First-principles data

## Zn<sub>6</sub>HgCdS<sub>8</sub> (P3m1)
PBEsol results
C13: 47.18 GPa
C33: 139.6 GPa
C44: 22.74 GPa
Poisson's ratio (Voigt–Reuss–Hill average): 0.331
aggregate compressional wave velocity V<sub>P</sub>: 4.738 km/s
v<sub>t</sub> (polycrystal): 2.383 km/s

## Cd2Ge2PAs3 (C2)
PBEsol results
minimum optical phonon frequency ω<sub>min</sub> at the Γ point (imaginary modes negative): 45.12 cm^-1

## InNi<sub>6</sub>Mo (P4/mmm)
PET-OMat-S (machine-learned potential) results
bulk modulus: 183 GPa

## Al<sub>2</sub>GaIn<sub>2</sub>N<sub>5</sub> (R3m)
SevenNet-0 (machine-learned potential) results
mean atomic volume: 13.0 Å3/atom

## W<sub>3</sub>Nb<sub>2</sub>V (P4/mmm)
MACE-MPA-0 (machine-learned potential) results
minimum optical phonon frequency ω<sub>min</sub> at the Γ point (imaginary modes negative): 74.59 cm^-1

## Cd<sub>4</sub>ZnBeSe<sub>6</sub> (Cm)
HSE06 results
v<sub>t</sub> (polycrystal): 2.010 km/s
elastic-constant Debye temperature T<sub>D</sub>: 227.8 K

## iodine(I) bromide (IBr) (P2<sub>1</sub>/c), at 1 gigapascals
HSE06+D3(BJ) results
remark: doubtful: it relaxed to a cell whose proportions differ from the given one's by over 8%; without LO-TO splitting
highest optical phonon frequency at Γ: 246 cm^-1

## digallium trisulfide (Ga<sub>2</sub>S<sub>3</sub>) (Cm)
r2SCAN results
mean atomic volume: 24.2 Å3/atom
observed: Ga2S3 (Cc): volume 21.34 Å³/atom (294 K, diffraction)

## ZnCdMg<sub>2</sub>S<sub>4</sub> (Amm2)
PBEsol results
mean atomic volume: 22.2 Å3/atom

## Cu<sub>2</sub>Ag<sub>3</sub> (C2/m)
EAM (force field) results
VRH shear modulus G: 32.72 GPa
Hill Young's modulus E<sub>H</sub>: 89.87 GPa
highest phonon frequency at q = 0 for the cell used in the calculation: 182.7 cm^-1
Poisson's ratio (Voigt–Reuss–Hill average): 0.373
aggregate compressional wave velocity V<sub>P</sub>: 4.080 km/s
v<sub>t</sub> (polycrystal): 1.834 km/s

## Al<sub>2</sub>GaP<sub>2</sub>As (I-4m2), +1.5% [110] uniaxial strain
r2SCAN results
minimum optical phonon frequency ω<sub>min</sub> at the Γ point (imaginary modes negative): 99.66 cm^-1
lattice thermal conductivity at 300 K, averaged over x, y and z: 46.65 W/m·K
lattice thermal conductivity κ<sub>⊥</sub> (normal to c) at 300 K: 53.61 W/m·K
mean phonon thermal conductivity κ<sub>ph</sub> at 300 K, excluding phonon-isotope scattering: 47.94 W/m·K

## Zn<sub>5</sub>CdS<sub>4</sub>Te<sub>2</sub> (P3m1)
r2SCAN results
calculated bandgap: 0.65 eV